Calculated properties

## HfZrPtS6 (P3m1)
r2SCAN+rVV10 results
density: 5.695 g/cm³
mean distance to the nearest neighbour: 2.498 Å
lattice constant a: 3.610 Å
lattice constant c: 16.97 Å
mean distance from the Zr site to its 6 nearest neighbours: 2.553 Å

## Ga4NPAs2 (No. 111)
r²SCAN results
density: 5.225 g/cm³
mean distance to the nearest neighbour: 2.190 Å
lattice constant a: 5.315 Å
lattice constant c: 5.330 Å
mean distance from the Ga site to its first shell of neighbours: 2.068 Å

## Zn3SSe2 (Imm2)
r²SCAN results
density: 4.941 g/cm³
mean distance to the nearest neighbour: 2.375 Å
lattice constant a: 3.941 Å
lattice constant b: 11.82 Å
lattice constant c: 5.569 Å
mean distance from the Zn site to its 4 nearest neighbours: 2.414 Å

## Zr2TaS5Se (No. 156)
rVV10 results
density: 4.990 g/cm³
mean distance to the nearest neighbour: 2.584 Å
lattice constant a: 3.534 Å
lattice constant c: 18.54 Å
mean distance from the Zr site to its 6 nearest neighbours: 2.617 Å

## HgInBr (F-43m)
HSE results
density: 5.924 g/cm³
mean distance to the nearest neighbour: 3.301 Å
lattice constant a: 7.624 Å
mean distance from the Br site to its 4 nearest neighbours: 3.301 Å

## Zr2Fe (No. 140)
GGA-PBEsol results
density: 7.346 g/cm³
mean distance to the nearest neighbour: 2.673 Å
lattice constant a: 6.178 Å
lattice constant c: 5.645 Å
mean distance from the Zr site to its 15 nearest neighbours: 3.145 Å
experiment: a = 6.369, c = 5.591 Å (powder X-ray diffraction)

## PbGa2MgN4 (No. 121)
r²SCAN results
density: 6.773 g/cm³
mean distance to the nearest neighbour: 2.008 Å
lattice constant a: 4.678 Å
lattice constant c: 9.567 Å
mean distance from the Pb site to its 4 nearest neighbours: 2.173 Å

## Al2Ni (No. 71)
r²SCAN results
density: 4.372 g/cm³
mean distance to the nearest neighbour: 2.470 Å
lattice constant a: 3.115 Å
lattice constant b: 4.224 Å
lattice constant c: 6.503 Å
mean distance from the Al site to its 6 nearest neighbours: 2.549 Å

## Cu2TaNbO6 (C2/m)
HSE results
density: 5.851 g/cm³
mean distance to the nearest neighbour: 1.843 Å
lattice constant a: 9.568 Å
lattice constant b: 8.554 Å
lattice constant c: 6.898 Å
β of the conventional cell: 87.82 °

## CuGe2Bi3 (Imm2)
r²SCAN results
density: 7.493 g/cm³
mean distance to the nearest neighbour: 2.654 Å
lattice constant a: 4.459 Å
lattice constant b: 13.25 Å
lattice constant c: 6.271 Å
mean distance from the Bi site to its 4 nearest neighbours: 2.722 Å

## Zr2Nb2SnGe (Cmcm)
r²SCAN results
density: 7.748 g/cm³
mean distance to the nearest neighbour: 2.836 Å
lattice constant a: 5.606 Å
lattice constant b: 15.23 Å
lattice constant c: 5.618 Å
mean distance from Sn to its 9 nearest neighbours: 2.881 Å

## PbS2 (No. 227)
HSE results
density: 5.724 g/cm³
mean distance to the nearest neighbour: 2.664 Å
lattice constant a: 10.80 Å
mean distance from the Pb site to its 6 nearest neighbours: 2.664 Å

## MoLaRa2O6 (No. 225), (001)-plane biaxial strain: -1.5%
r²SCAN results
density: 8.081 g/cm³
mean distance to the nearest neighbour: 2.210 Å
shortest distance from O to its first shell of neighbours: 1.947 Å
longest distance from O to its first shell of neighbours: 1.980 Å
strain normal to the (001) plane: 0.912 %

## LiSeO3F (No. 12)
r2SCAN+D3(BJ) results
density: 3.153 g/cm³
mean distance to the nearest neighbour: 1.676 Å
lattice constant a: 8.930 Å
lattice constant b: 7.655 Å
lattice constant c: 4.719 Å
β of the conventional cell: 93.16 °

## Ag8TiHfMg2 (No. 71)
r²SCAN results
density: 8.976 g/cm³
mean distance to the nearest neighbour: 2.825 Å
lattice constant a: 4.859 Å
lattice constant b: 8.866 Å
lattice constant c: 9.773 Å
mean distance from Ti to its 10 nearest neighbours: 2.846 Å

## GaNiSb (No. 166)
r²SCAN results
density: 7.753 g/cm³
mean distance to the nearest neighbour: 2.454 Å
lattice constant a: 4.222 Å
lattice constant c: 20.83 Å
mean distance from the Ga site to its 10 nearest neighbours: 2.770 Å

## W2Si (No. 164)
r²SCAN results
density: 14.80 g/cm³
mean distance to the nearest neighbour: 2.665 Å
lattice constant a: 4.347 Å
lattice constant c: 2.713 Å
mean distance from the Si site to its 14 nearest neighbours: 2.857 Å

## MgCdSSe (No. 8)
r²SCAN results
density: 4.001 g/cm³
mean distance to the nearest neighbour: 2.521 Å
lattice constant a: 15.39 Å
lattice constant b: 4.180 Å
lattice constant c: 7.241 Å
β of the conventional cell: 118.0 °

## CrMo4 (No. 87)
r²SCAN results
density: 9.747 g/cm³
mean distance to the nearest neighbour: 2.660 Å
lattice constant a: 6.923 Å
lattice constant c: 3.098 Å
mean distance from the Mo site to its 14 nearest neighbours: 2.862 Å

## AlTi3N2 (No. 194)
r²SCAN results
density: 4.638 g/cm³
mean distance to the nearest neighbour: 2.203 Å
lattice constant a: 2.980 Å
lattice constant c: 18.50 Å
mean distance from the Al site to its 12 nearest neighbours: 2.898 Å

## B5P3NSb (No. 160)
r²SCAN results
density: 3.965 g/cm³
mean distance to the nearest neighbour: 1.885 Å
lattice constant a: 3.224 Å
lattice constant c: 39.45 Å
mean distance from the N site to its 4 nearest neighbours: 1.839 Å

## AlTaSeCl4 (No. 5)
r²SCAN results
density: 3.386 g/cm³
mean distance to the nearest neighbour: 2.386 Å
lattice constant a: 11.50 Å
lattice constant b: 5.811 Å
lattice constant c: 6.766 Å
β of the conventional cell: 111.6 °

## GaNa4ICl4 (No. 12)
r²SCAN results
density: 2.799 g/cm³
mean distance to the nearest neighbour: 2.839 Å
lattice constant a: 13.85 Å
lattice constant b: 4.150 Å
lattice constant c: 10.20 Å
β of the conventional cell: 119.4 °

## TaMg2O3 (No. 164)
GGA-PBEsol results
density: 7.941 g/cm³
mean distance to the nearest neighbour: 2.096 Å
lattice constant a: 2.897 Å
lattice constant c: 7.985 Å
mean distance from the Ta site to its 6 nearest neighbours: 2.297 Å

## ZnW (No. 11)
r²SCAN results
density: 13.94 g/cm³
mean distance to the nearest neighbour: 2.553 Å
lattice constant a: 2.722 Å
lattice constant b: 4.292 Å
lattice constant c: 5.141 Å
β of the conventional cell: 98.78 °

## Hf3Ge3N8 (No. 166)
r²SCAN results
density: 8.800 g/cm³
mean distance to the nearest neighbour: 2.036 Å
lattice constant a: 6.073 Å
lattice constant c: 15.34 Å
mean distance from Ge to its 4 nearest neighbours: 2.045 Å
mean distance from Hf to its 4 nearest neighbours: 2.089 Å

## Pb2HfTiO6 (Cm)
GGA-PBEsol results
density: 8.756 g/cm³
mean distance to the nearest neighbour: 2.052 Å
lattice constant a: 11.02 Å
lattice constant b: 5.387 Å
lattice constant c: 5.401 Å
β of the conventional cell: 119.3 °

## Zn3Ca2Se3TeS (No. 8)
HSE results
density: 4.300 g/cm³
mean distance to the nearest neighbour: 2.505 Å
lattice constant a: 15.47 Å
lattice constant b: 4.188 Å
lattice constant c: 11.02 Å
β of the conventional cell: 133.3 °

## Rb2IBrF2 (No. 63)
HSE results
density: 3.887 g/cm³
mean distance to the nearest neighbour: 2.607 Å
lattice constant a: 5.844 Å
lattice constant b: 20.72 Å
lattice constant c: 5.866 Å
mean distance from Br to its 2 nearest neighbours: 2.681 Å

## AlGa4As5 (No. 160)
r²SCAN results
density: 4.961 g/cm³
mean distance to the nearest neighbour: 2.453 Å
lattice constant a: 4.010 Å
lattice constant c: 49.08 Å
mean distance from the As site to its 4 nearest neighbours: 2.455 Å

## Mo2TaS5Se (No. 156)
r2SCAN+D3(BJ) results
density: 6.045 g/cm³
mean distance to the nearest neighbour: 2.437 Å
lattice constant a: 3.245 Å
lattice constant c: 18.44 Å
mean distance from the Ta site to its 6 nearest neighbours: 2.448 Å

## AgPt (P4/mmm), 1 + 1 superlattice
r²SCAN results
density: 15.56 g/cm³
mean distance to the nearest neighbour: 2.767 Å
lattice constant a: 2.767 Å
lattice constant c: 4.222 Å
mean distance from Ag to its 12 nearest neighbours: 2.841 Å
mean distance from Pt to its 12 nearest neighbours: 2.841 Å